Simulation summary

formula	space group	system	method	remark	result	experiment
TaNbO$_{5}$	Pmn2$_{1}$	+1.5% uniaxial strain along [001]	r²SCAN	-	energy difference ΔE with respect to the unstrained lattice 2.117 meV atom⁻¹; σ$_{uniaxial}$ (tensile > 0) 3.426 GPa	-
Pt$_{2}$Ge	P6$_{3}$/mmc	-	SCAN	-	electronic DOS in a window of about ±0.2 eV centered on the Fermi energy 0.481 states/eV per atom	-
tin(IV) sulfide	-	two-dimensional (2D) nanosheet, +3% biaxial strain in its plane	TPSS	-	energy difference ΔE with respect to the unstrained lattice 18.09 meV atom⁻¹; average in-plane stress σ$_{2D}$ (+ tensile, − compressive) 2.298 N/m	-
cubic cesium lead tribromide	Pm-3m	at 0.5 GPa	GGA-PBE	-	unit-cell edge length a 5.959 Å; mass density 4.549 g/cc; mean NN distance 3.226 Å; shortest Pb–neighbor distance in the first coordination shell 2.980 Å; distance from Pb to its farthest first-shell neighbor 2.980 Å; volumetric change -2.494 %	CsPbBr3 (Pm-3m) at ambient pressure: a = 5.87 Å (diffraction); CsPbBr3 (orthorhombic, Pnma) at ambient pressure: density = 4.87 g/cm³ (300 K)
LiFeSnO$_{4}$	I-4m2	-	GGA-PBE	-	mass density 5.012 g/cc; mean NN distance 2.046 Å; unit-cell edge length a 4.011 Å; unit cell dimension c 10.11 Å; average distance from the Sn site to its 6 nearest neighbors 2.087 Å	LiFeSnO4 (ramsdellite, Pnma): density = 5.32 g/cm³ (powder, high-temperature form)
GaAlNP	P3m1	+1% uniaxial strain along [0001]	GGA-PBEsol	-	unit-cell edge length a 3.450 Å; unit cell dimension c 5.866 Å; mass density 3.891 g/cc; mean NN distance 2.063 Å; shortest Al–neighbor distance in the first coordination shell 2.043 Å; distance from Al to its farthest first-shell neighbor 2.043 Å	-
VSiC$_{2}$	P3m1	-	r²SCAN	-	heat of formation -0.16 eV/atom	-
CdZnSSe	P3m1	-	RPBE+U	-	lowest optical-branch frequency at the BZ center (negative for an imaginary mode) 47.88 cm⁻¹	-
α-GeTe	R3m	-	LDA	-	unit-cell edge length a 4.137 Å; unit cell dimension c 10.40 Å; mass density 6.470 g/cc; mean NN distance 2.813 Å	a = 4.173, c = 10.691 Å (300 K, diffraction), density = 6.2 g/cm³
NbW$_{3}$TiN$_{5}$	P3m1	-	MACE-MPA-0 (machine-learned potential)	-	heat of formation -0.69 eV/atom	-
ScInAl$_{2}$N$_{4}$	I-4	-2% biaxial strain in the (001) plane	PET-OMAD-S (machine-learned potential)	-	energy difference ΔE with respect to the unstrained lattice 5.838 meV atom⁻¹; average in-plane stress (tensile positive) -3.831 GPa	-
PtNiSi$_{2}$	Pmc2$_{1}$	-3.6% uniaxial strain along [010]	GGA-PBEsol	-	distance from Ni to its farthest first-shell neighbor 2.760 Å; mean lateral strain ε$_{lat}$ 1.256 %	-
CoPt	P6$_{3}$/mmc	spins alternating (0001) planes	LDA	doubtful: it includes the strain energy of another functional's geometry	ΔE vs. the FM-initialized calculation 113.1 meV per Co atom	-
EuNb$_{2}$O$_{6}$	P4/mmm	+2% uniaxial strain along [001]	GGA-PBEsol	-	highest spin moment of any atom 6.420 Bohr magnetons; energy difference ΔE with respect to the unstrained lattice 5.125 meV atom⁻¹; σ$_{uniaxial}$ (tensile > 0) 6.053 GPa	-
rock-salt tin monoselenide	Fm-3m	-1.5% uniaxial strain along [001]	GGA-PBE	-	volume 27.4 Å^3/atom	unstrained SnSe (Fm-3m): volume = 27.27 Å³/atom (diffraction)
YTaP$_{2}$Cl$_{2}$	P-6m2	-	rev-vdW-DF2	-	heat of formation -0.42 eV/atom	-